Calculated properties

formula	space group	method	remark	volume per atom [Å3/atom]	observed
orthoferrosilite (iron(II) metasilicate)	-	RPBE	-	12.7	volume = 10.94 Å³/atom (297 K, diffraction)
L12 scandium trialuminide	-	PBEsol	-	16.9	-
double perovskite Ca2InNbO6	-	revPBE	-	13.1	volume = 12.52 Å³/atom (diffraction)
cubic Cs2KMnF6	-	r²SCANh	-	18.4	-
Ag7AsS6	P213	BEEF-vdW	-	22.3	volume = 20.52 Å³/atom (diffraction)
monoclinic rubidium tetrachloroaurate(III)	C2/c	r²SCAN	-	29.8	volume = 29.33 Å³/atom (diffraction)
L12 LuPd3	-	PBE0	-	16.8	volume = 16.43 Å³/atom (diffraction)
α-CsCl	Pm-3m	RPBE	-	42.1	volume = 34.84 Å³/atom (diffraction)
B1 cerium(III) nitride	-	AM05	-	15.5	volume = 15.73 Å³/atom (diffraction)
MoSi2-type Hf2Cu	I4/mmm	MACE-MPA-0 (a learned potential that was trained on PBE), at its own relaxed structure and not DFT's	-	18.8	volume = 18.64 Å³/atom (diffraction)
trigonal strontium digermanide	P-3m1	BLYP	-	27.6	volume = 25.11 Å³/atom (diffraction)
PdIn	Pm-3m	MS2	-	17.1	-
tetragonal Zr2Ag	I4/mmm	PET-OMat (a learned potential that was trained on PBE), at its own relaxed structure and not DFT's	-	21.5	volume = 21.08 Å³/atom (diffraction)
Ba2ZnV2O8	P21/c	r²SCAN0	-	15.0	volume = 15.12 Å³/atom (diffraction)
B2 YIr	-	r²SCAN	-	19.9	volume = 19.65 Å³/atom (diffraction)
AlTi4N3	P63/mmc	RPBE	-	11.6	volume = 11.33 Å³/atom (diffraction)
LHO pyrochlore	-	PBE	-	14.4	-
2H-zinc monosulfide	-	r²SCAN0	-	19.6	volume = 19.81 Å³/atom (diffraction)
CdSb-type zinc monoantimonide	-	RPBE	-	26.2	volume = 24.41 Å³/atom (diffraction)
BaMn2Sb2	I4/mmm	HSE06+D3	D3 may have made this false	26.6	-
cubic Sc2O3	Ia-3	r²SCAN+D4	-	11.8	volume = 11.89 Å³/atom (296 K, diffraction)
CdI2-type titanium(II) chloride	P-3m1	vdW-DF-cx	-	19.1	-
tetragonal Eu2ZnGe2OS6	P-421m	revPBE+D3	-	21.8	-
MgFe2O4	Imma	rev-vdW-DF2	-	10.4	MgFe2O4 (P4122): volume = 9.98 Å³/atom (diffraction)
K3B6O10Br	R3m	vdW-DF2	-	13.7	volume = 13.08 Å³/atom (293 K, diffraction)
BaMnO3	P63mc	HSEsol	-	13.1	BaMnO3 (P63/mmc): volume = 13.03 Å³/atom (diffraction)
rhombohedral zinc orthosilicate	R-3	BEEF-vdW	-	13.0	volume = 12.52 Å³/atom (diffraction)
scheelite-type PbWO4	I41/a	revPBE	-	16.3	volume = 14.99 Å³/atom (290 K, diffraction)
monoclinic TlAsSe2	P21/c	r²SCAN	-	29.0	volume = 27.29 Å³/atom (293 K, diffraction)
orthorhombic Ag8SiS6	Pna21	rev-vdW-DF2	it relaxed far from the starting structure	19.6	volume = 19.59 Å³/atom (diffraction)
monoclinic Ba3Sr2Ti5O15	C2/m	HSE06	-	12.3	-
rhombohedral indium trifluoride	R-3c	RPBE	-	17.6	volume = 15.19 Å³/atom (diffraction)